First-principles data

crystal, symmetry, case, theory, remark, ionization energy [eV], measured
SrMg2N2, P-3m1, "(11-20) surface, 3.6 Å film", rSCAN, -, 3.27, -
α-cristobalite GeO2, P41212, "(100) surface, 7.5 Å film", PBE0@PBE, -, 9.34, -
cotunnite-type CaH2 (0 1 0), -, 3.6 Å slab, DFT (PBEsol), -, 5.45, -
ordered GeS0.5Se0.5, P2_1/m, "ultrathin sheet, thickness of 3 layers", DFT-LDA, -, 4.93, "GeS0.5Se0.5 (alloy, Pnma): ionisation energy = 5.6 eV (XPS)"
LaYO3, C2/m, "(010) surface, 5.7 Å film", DFT (PBE), -, 3.72, -
ordered Si0.5Ge0.5 (1 0 0), I-4m2, H-terminated 3.9 Å slab, DFT (PBEsol), -, 4.93, -
2H-AlN (10-10), -, 13.5 Å slab, DFT (PBEsol), -, 5.72, "AlN (P63mc): ionisation energy = 9.5 eV (air-exposed epitaxial film, unchanged after sputter and anneal, synchrotron ARUPS)"
CaBr2, -, "(001) film, about 11 Å thick, with Sr for the outermost Ca", DFT-LDA, -, 6.21, -
Sb2Se3, Pnma, "ultrathin sheet, 1L", PBE+D3(BJ), -, 5.17, "Sb2Se3 (orthorhombic, Pbnm setting, Pnma): ionisation energy = 5.13 eV ((100) face, XPS valence band edge and secondary electron cut-off)"
tetragonal SiS2, I-42d, "(110) surface, 9.5 Å film", DFT (PBEsol), -, 6.33, -
As2Sb2Se3Te3, -, sheet, DFT (PBE), doubtful, 4.86, -
SnZrHfSeS5, -, ultrathin sheet, optB88-vdW, -, 6.54, -
Al2NP (11-20), R3m, 6.9 Å slab, PW91, -, 5.19, -
AgLi2Sb (1 0 0), Cmcm, 4.0 Å slab, DFT (PBE), -, 2.97, -
AlGa2As3 (0 1 0), Imm2, 6.0 Å slab, PBE+D3, -, 5.23, -
NbLiO3 (0 0 1), C2/c, 4.9 Å slab, DFT (PBEsol), -, 6.32, -
Al2PAs, P3m1, "(11-20) surface, 7.9 Å film", DFT (PBE), -, 5.72, -
SnSi2Ge3 (1 0 0), I-4m2, H-terminated 8.2 Å slab, HSEsol, -, 4.83, -
ordered Rb0.5K0.5Cl (11-20), R-3m, 6.8 Å slab, PBE0@PBE, -, 7.00, -
InSb3SeTe5, Pm, "ultrathin sheet, thickness of 2 layers", optB88-vdW, doubtful, 4.95, -
GeTiO4 (1 0 0), P-42_1m, 6.8 Å slab, DFT-LDA, -, 8.26, -
BiLiI4 (1 1 0), Imma, 6.3 Å slab, hybrid DFT (HSE06), -, 6.93, -
BiSbSe2Te, R3m, "ultrathin sheet, thickness of 2 layers", PBE+D3(BJ), -, 5.28, -
tetragonal TiSrO3 (1 0 0), I4/mcm, 5.5 Å slab, DFT (r2SCAN), -, 5.71, "TiSrO3 (cubic perovskite, Pm-3m): ionisation energy = 7.5 eV ((001) face, photoelectron spectroscopy)"